Calculated properties

Within PBEsol, TiMoN2 (P63/mmc) (+1% biaxial strain in the (0001) plane) is found to have a volume per atom of 9.8 Å³ per atom.
InCuGeS₄ (I4̄) (+1.2% (001) biaxial strain) was studied in PBE, where its volume per atom equals 23.4 Å³ per atom.
intermetallic MnCoPtNi (Pmmm) was studied in PBEsol, where its volume per atom equals 11.9 Å³ per atom.
Within PBE, TaGaCGe (P3m1) is found to have a volume per atom of 17.5 Å³ per atom.
Within PBE+D3(BJ), 1T-hafnium(IV) selenide is found to have a volume per atom of 24.2 Å³ per atom.
Within rev-vdW-DF2, CdK₂F₂I₂ (P4/mmm) is found to have a volume per atom of 30.5 Å³ per atom.
Within PBE+rVV10L, molybdenum (Mo) (P = 10 GPa) is found to have a volume per atom of 15.1 Å³ per atom. In experiments on Mo (Im-3m) at ambient pressure, the volume is 15.59 Å³/atom (diffraction).
Within PET-OMat-S (machine-learned potential), Co3Cu3Sb2 (P4mm) is found to have a volume per atom of 13.6 Å³ per atom.
CsCl-type CsBr (Pm-3m) (at 1.5 GPa) was studied in r²SCAN+D3(BJ), where its volume per atom equals 36.6 Å³ per atom.
cadmium tin oxide (CdSnO₂) (P4mm) (P = 1 GPa) was studied in SevenNet-0+D3(BJ) (machine-learned potential), where its volume per atom equals 15.3 Å³ per atom.
1T-stannic selenide (P3̄m1) (-1.5% (0001) biaxial strain) was studied in SevenNet-0+D3(BJ) (machine-learned potential), where its volume per atom equals 24.6 Å³ per atom. Experiment gives unstrained SnSe2 (P-3m1) a volume of 25.73 Å³/atom (diffraction).
Si3C2Ge (P3m1) (at 2 GPa) was studied in WC, where its volume per atom equals 12.8 Å³ per atom.